DFT results

- orthorhombic bismuth zinc oxyborate (Pba2): PBE0 calculated energy gap 4.5 eV [expt.: Bi2ZnB2O7 (phase not stated): band gap = 3.03 eV]
- tetragonal copper cobalt tin sulfide (I-42m), structure relaxed at the r²SCAN level: HSE06 hybrid DFT calculated energy gap 1.5 eV
- monoclinic Rb3Ta2AsS11 (Cc): HSE06 hybrid DFT calculated energy gap 2.9 eV [expt.: optical gap = 2.21 eV (powder, electronic absorption spectroscopy)]
- Nd3Te4 (I-43d): r²SCAN+D3 (remark: 4f levels left out) calculated energy gap 0.0 eV
- karrooite (magnesium dititanate), structure relaxed at the r²SCAN level: HISS calculated energy gap 5.3 eV [expt.: band gap = 3.4 eV (pseudobrookite)]
- orthorhombic lithium metasilicate (Cmc21): optB88-vdW calculated energy gap 5.3 eV
- rock-salt calcium telluride, structure relaxed with r2SCAN+rVV10: QSGW with the vertex calculated energy gap 3.1 eV [expt.: optical gap = 4.1 eV]
- orthorhombic lithium iron phosphate (Pnma): vdW-DF-cx calculated energy gap 0.4 eV
- zircon-type YAsO4 (I41/amd), on the r2SCAN structure: HISS calculated energy gap 7.2 eV
- paraelectric antimony sulfoiodide: revPBE (remark: it relaxed far from the starting structure) calculated energy gap 2.0 eV [expt.: band gap = 1.89 eV (paraelectric orthorhombic Pnma, single crystal, 300 K, optical absorption spectroscopy)]
- rock-salt RbCl (Fm-3m), on the r2SCAN+rVV10 structure: evGW0 calculated energy gap 8.7 eV [expt.: band gap = 8.2 eV (NaCl type)]
- CsTbCdSe3 (Cmcm), on the r2SCAN+rVV10 structure: HISS (remark: 4f levels left out) calculated energy gap 3.5 eV [expt.: band gap = 2.67 eV (single crystal, (010) face)]
- orthorhombic vanadium(III) oxychloride (Pmmn), at the r2SCAN+U+rVV10 geometry: G0W0@r²SCAN calculated energy gap 2.2 eV [expt.: band gap = 2.0 eV]
- tetragonal nickel tantalate (P42/mnm): GGA-PBEsol calculated energy gap 1.2 eV
- Sr-åkermanite (Sr2MgSi2O7) (P-421m), on the r2SCAN structure: r²SCANh calculated energy gap 6.1 eV [expt.: optical gap = 7.29 eV (powder, 10 K, host exciton peak in synchrotron VUV excitation spectrum)]
- Li2In2SiSe6 (Cc): r²SCANh calculated energy gap 2.6 eV [expt.: band gap = 2.54 eV (powder)]